Computed values

Crystal & Space group & System & Method & Remark & Result & experimental value \\
\hline
SrCaRu$_2$O$_6$ & I$\bar{4}$2m & - & MACE-MPA-0 (machine-learned potential) & without LO-TO splitting & top optical phonon 620 cm-1 & - \\
fluorite cadmium fluoride & - & under an applied pressure of 4 GPa & PBE+D3 & - & volume 13.1 Å³/atom & CdF2 (Fm-3m) at ambient pressure: volume = 13.03 Å³/atom (diffraction) \\
ordered Hf$_{0.75}$Ti$_{0.25}$C & Pmmm & -1% biaxial strain parallel to (001) & PBE & - & density of states within about 0.2 eV of the Fermi level 0.136 states/eV per atom & - \\
B$_2$Nb$_2$SO$_7$ & Cm & - & PBEsol & - & shortest distance from S to its first shell of neighbours 1.890 Å; longest distance from S to its first shell of neighbours 1.890 Å & - \\
Sr$_2$CaOsO$_6$ & Fm$\bar{3}$m & - & MACE-MPA-0 (machine-learned potential) & - & volume 14.4 Å³/atom & - \\
YSc$_2$N$_3$ & C2/c & - & LDA & doubtful: it includes the strain energy of another functional's geometry & energy relative to the Immm order -0.171 meV/atom & - \\
Au$_2$Ag & P6$_3$/mmc & - & r²SCAN & - & calculated band gap 0.00 eV & - \\
Ag2I3 & R-3c & at 8 GPa & AM05 & - & density of states within about 0.2 eV of the Fermi level 0.710 states/eV per atom & - \\
ordered Sn$_{0.75}$Ge$_{0.25}$ & P$\bar{4}$m2 & -2.4% biaxial strain parallel to (001) & PW91 & - & calculated band gap 0.00 eV & - \\
Hf$_2$TiNiSi$_4$ & Pm & - & PBEsol & - & density of states within about 0.2 eV of the Fermi level 0.521 states/eV per atom & - \\
ordered CdTe$_{0.5}$S$_{0.5}$ & P4/mmm & - & MACE-MPA-0 (machine-learned potential) & - & volume 25.1 Å³/atom & - \\
Fe$_2$CoPd$_5$ & P4/mmm & - & BLYP & - & density of states within about 0.2 eV of the Fermi level 0.681 states/eV per atom; spin polarisation near the Fermi level -59.87 %; largest spin moment on one atom 3.152 μB & - \\